According to HSE06, In4Se3S [P63mc, #186] has a theoretical direct band gap of 1.28 eV and a theoretical energy gap including spin-orbit interaction of 1.26 eV.

According to HSE06, Na2TlNpBr8 (sodium thallium neptunium bromide) [P2/m, #10] has a theoretical direct band gap of 0.68 eV.

According to HSE06, Rb3MgCd2Cl9 (rubidium magnesium cadmium chloride) [P-3m1, #164] has a theoretical direct band gap of 4.17 eV and a theoretical energy gap including spin-orbit interaction of 4.11 eV.

At the HSE06 level, YbMnF5 (ytterbium manganese fluoride) [C2/c, #15] shows a theoretical direct band gap of 2.32 eV.

According to HSE06, Ba2SiSe4 [P21/c, #14] has a theoretical direct band gap of 3.14 eV and a theoretical energy gap including spin-orbit interaction of 3.09 eV.

At the GW (G0W0@r2SCAN) level, HfS3 (hafnium sulfide) [Cmcm, #63] shows a theoretical direct band gap of 2.19 eV, a renormalisation factor Z at the valence-band maximum of 0.77, a quasi-particle pole strength at the conduction band bottom of 0.79, a theoretical energy gap including spin-orbit interaction of 2.19 eV and a theoretical spin-orbit-corrected direct band-gap energy of 2.19 eV. In the lab, HfS3 (ZrSe3 type, P21/m) shows an optical gap of 1.95 eV (diffuse reflectance spectroscopy). In the lab, HfS3 (monoclinic ZrSe3-type, P21/m) shows a smallest direct gap of 2.3 eV (nanostructure, UV-vis-NIR absorption).

At the r2SCAN level, K3NaH4 (potassium sodium hydride) [Cmmm, #65] shows a theoretical direct band gap of 3.59 eV.

According to HSE06, CH3O3PSn [P21/c, #14] has a theoretical direct band gap of 4.90 eV, a theoretical energy gap including spin-orbit interaction of 4.88 eV and a theoretical spin-orbit-corrected direct band-gap energy of 4.88 eV.

At the HSE06 level, Zn(NO3)2·2H2O [P21/c, #14] shows a theoretical direct band gap of 5.45 eV and a theoretical energy gap including spin-orbit interaction of 5.41 eV.

According to HSE06, Sr2MgO6H6 [P21/c, #14] has a theoretical direct band gap of 6.39 eV and a theoretical energy gap including spin-orbit interaction of 6.38 eV.

At the r2SCAN level, LiTlTiF6 [P312] shows a theoretical direct band gap of 3.88 eV and a theoretical energy gap including spin-orbit interaction of 3.82 eV.

At the HSE06 level, Rb3PaSe4 (rubidium protactinium selenide) [Cmmm, #65] shows a theoretical direct band gap of 2.42 eV, a theoretical energy gap including spin-orbit interaction of 1.97 eV and a theoretical spin-orbit-corrected direct band-gap energy of 2.19 eV.

At the HSE06 level, K3Pm2DySe6 (potassium promethium dysprosium selenide) [C2/m, #12] (remark: 4f levels left out) shows a theoretical direct band gap of 3.13 eV.

According to r2SCAN+U+rVV10, KAgFeBr5 (potassium silver iron bromide) [C2/c, #15] has a theoretical direct band gap of 0.88 eV.

At the r2SCAN level, EuRbPO4 [Pnma, #62] shows a theoretical direct band gap of 1.41 eV.

At the HSE06 level, CsTlCaBr6 (cesium thallium calcium bromide) [P312, #149] shows a theoretical direct band gap of 2.82 eV, a theoretical energy gap including spin-orbit interaction of 2.69 eV and a theoretical spin-orbit-corrected direct band-gap energy of 2.70 eV.